Computed values

A 2D form of TaAsBr (R3m) (2-layer-thick film) was studied in DFT (r2SCAN), where its calculated E_g equals 0.0 eV.
GaP(110) surface (slab thickness = 9.7 Å) was studied in DFT (PBE), where its E_vac − E_VBM equals 5.3 eV. Experiment gives it an ionisation energy of 5.95 eV ((110) face).
Within TPSS, a 2D form of antimonselite (Sb2Se3) (1 monolayer) is found to have an E_vac − E_VBM of 5.2 eV. In the lab, Sb2Se3 (orthorhombic, Pbnm setting, Pnma) shows an ionisation energy of 5.13 eV ((100) face, XPS valence band edge and secondary electron cut-off).
Within PBE+D3(BJ), a sheet of Pt3Se4Te2 (P3m1) (1 layer) is found to have a cleavage energy of 0.8 J m-2.